First-principles data

Within r²SCAN, AlDyPt in Pnma, no. 62 is found to have an energy of formation of -1.26 eV/atom.
Co5FeGe3 in P6_3/mcm, no. 193 was studied in r²SCAN, where its net moment equals 0.50 μB/atom.
Within r2SCAN+U, Tutton's salt Tl2Fe(SO4)2·6H2O is found to have a calculated band gap of 3.34 eV.
Si3Tb4Zn in Pmm2, no. 25 was studied in r²SCAN, where its volume equals 22.4 Å³/atom.
Within r²SCAN, Ca2Mn2Ni15 in R-3m, no. 166 is found to have a bulk modulus of 144 GPa.
ordered GeTe0.5Se0.5 in R-3m, no. 166 was studied in r²SCAN, where its density equals 5.99 g/cm³, its energy above competing phases equals 97 meV/atom and its cohesive energy equals 3.19 eV/atom.
Within r²SCAN, BiTh2N2 in I4/mmm is found to have a density of 9.94 g/cm³, an energy above competing phases of -171 meV/atom, a cohesive energy of 6.47 eV/atom and a states at Fermi level of 0.16 per eV per atom. Measurements on it find a density of 10.3 g/cm³ ((Na0.25Bi0.75)2O2Cl type, X-ray density).
an As2CaNi4(210) slab in P4_2/mnm, no. 136 (spin-restricted) was studied in r²SCAN, where its work function equals 3.50 eV.
Within r²SCAN, Nb2O7Sr2 in P2_1, no. 4 is found to have a calculated band gap of 3.31 eV. When Nb2O7Sr2 (phase not stated) is measured, the band gap is 3.9 eV (indirect, with tail to 3.4 eV, photoelectrolysis quantum efficiency).
Within r2SCAN+rVV10, a Ge3Te4(10-17) slab in R-3m, no. 166 is found to have a work function of 4.97 eV.
Within spin-polarised G0W0@HSE06, AsCuF7 in Imma, no. 74 is found to have a margin from the conduction edge up to the lowest empty d level by G0W0 from HSE06 of 0.00 eV.
O10Se3Y2 in C2/c, no. 15 was studied in HSE06, where its calculated least direct gap equals 5.77 eV, its density equals 3.86 g/cm³ and its energy above competing phases equals 29 meV/atom.
Within r²SCAN, α-O8P2Sr3 in R-3m, no. 166 is found to have a bulk modulus of 96 GPa. Measurements on it find a bulk modulus of 89.5 GPa (powder, room-temperature synchrotron XRD in multianvil press to 20 GPa).
Within r²SCAN, FeB-type SiTh is found to have a volume of 24.4 Å³/atom. Experiment gives it a volume of 24.08 Å³/atom (diffraction).
Within r²SCAN, orthorhombic Fe3B in Pnma is found to have a bulk modulus of 210 GPa.
a fluorite-type F2Ra(211) slab was studied in r2SCAN+rVV10, where its surface energy equals 0.60 J/m2.
Within r2SCAN+U, Li4Nb2Ni3O16Sn3 in Cm, no. 8 is found to have a volume of 11.0 Å³/atom.
an AgAu2Ba2(100) slab in C2/m, no. 12 was studied in r²SCAN, where its work function equals 2.53 eV.
Within r²SCAN, Y3Co in Pnma (no spin) is found to have a density of 5.20 g/cm³, a cohesive energy of 4.30 eV/atom and a states at Fermi level of 1.068 per eV per atom.
Within r²SCAN, a NbNi(110) slab in Cmcm, no. 63 (spin-restricted) is found to have a work function of 3.69 eV.
Within r²SCAN, ErNiSi in Pnma, no. 62 is found to have a density of 8.57 g/cm³, an energy above competing phases of -29 meV/atom and a states at Fermi level of 0.53 per eV per atom.
Within r2SCAN+U, Ba3V2O7 in I4/mmm is found to have an energy of formation of -2.91 eV/atom.
Within HSE06, SbSi in P-6m2, no. 187 is found to have a calculated band gap of 1.60 eV.
Within r²SCAN, MnSiZr in Pnma, no. 62 (along: 0 0 1) is found to have an ideal tensile strength of 21.7 GPa and a tensile strain at the peak stress of 20 %.
Within r2SCAN+D4, BiGeTe3 in P-31m, no. 162 is found to have a volume of 34.5 Å³/atom.
Within r²SCAN, an Au2Ta(10-11) slab in P6/mmm, no. 191 is found to have a surface energy of 1.70 J/m2.
Within r²SCAN, H6IrLiMn in Cm, no. 8 is found to have an energy of formation of -0.35 eV/atom.
Within r2SCAN+U+rVV10, Ag2Ba2O5 in Pna2_1, no. 33 is found to have a shear modulus of 15 GPa and a Young's modulus of 41 GPa.
AsCaGa in Pnma, no. 62 was studied in r²SCAN, where its net moment equals 0.00 μB/atom.
an AsSc3Te3(100) slab in P2_1/m, no. 11 was studied in r2SCAN+rVV10, where its work function equals 5.20 eV.
an As2BaPt(001) slab in Cmcm, no. 63 was studied in r2SCAN+rVV10, where its surface energy equals 0.83 J/m2.
Within r2SCAN+rVV10, BaBi2InLi in I-4m2, no. 119 is found to have a volume of 31.5 Å³/atom.